| formula | space group | case | functional | compression modulus [GPa] | measured |
|---|---|---|---|---|---|
| EuRu2Si2 | I4/mmm | - | PBE | 112 | - |
| tetragonal TiAl2Ge | I-4m2 | no spin | r2SCAN | 115 | - |
| tetragonal TaCo2B4 | P-4m2 | - | r2SCAN | 314 | - |
| perovskite barium zirconium trisulfide | Pnma | - | r2SCAN | 76 | - |
| monoclinic MnCrO3(OH) | Pm | - | r2SCAN+U | 194 | - |
| Ba5P2Br4 | C2/m | - | r2SCAN | 18 | - |
| hexagonal Na2CuP | P6_3/mmc | - | r2SCAN | 42 | - |
| hexagonal Re2CoN | P-6m2 | - | r2SCAN | 341 | - |
| tetragonal ScTiIn2 | P4/mmm | - | r2SCAN | 83 | - |
| cubic sodium hexafluorophosphate | Fm-3m | - | r2SCAN | 27 | - |
| tetragonal LuBeC | P4_2/mmc | - | r2SCAN | 133 | - |
| hexagonal nickel monoboride | P6_3/mmc | - | r2SCAN | 254 | - |
| orthorhombic aluminum orthotantalate | Pnc2 | - | r2SCAN | 224 | - |
| rhombohedral BaSc(BO3)(CO3) | R3c | - | r2SCAN | 84 | - |
| tetragonal Sc2InCl2F5 | P4/mmm | - | r2SCAN+rVV10 | 61 | - |
| TiNiSi-type YPdAl | - | - | r2SCAN | 103 | - |
| tetragonal Sc2CuSi2 | P4/mbm | - | r2SCAN | 110 | - |
| trigonal KNaPdC2 | P3m1 | - | r2SCAN | 41 | - |
| cubic Mn2NiCu | Fm-3m | - | r2SCAN | 135 | - |
| hexagonal ThPdPb | P-62m | - | r2SCAN | 101 | - |
| ureyite (NaCrSi2O6) | - | - | PBE | 118 | bulk modulus = 127.5 GPa (single crystal, single-crystal X-ray P-V data to 9.28 GPa) |
| hexagonal BaTi3Pb5 | P6/mmm | no spin | r2SCAN | 61 | - |
| orthorhombic Rh2Sb | Pnma | - | PBE | 170 | - |
| tetragonal NaAlSe2 | I4/mcm | - | r2SCAN+rVV10 | 35 | - |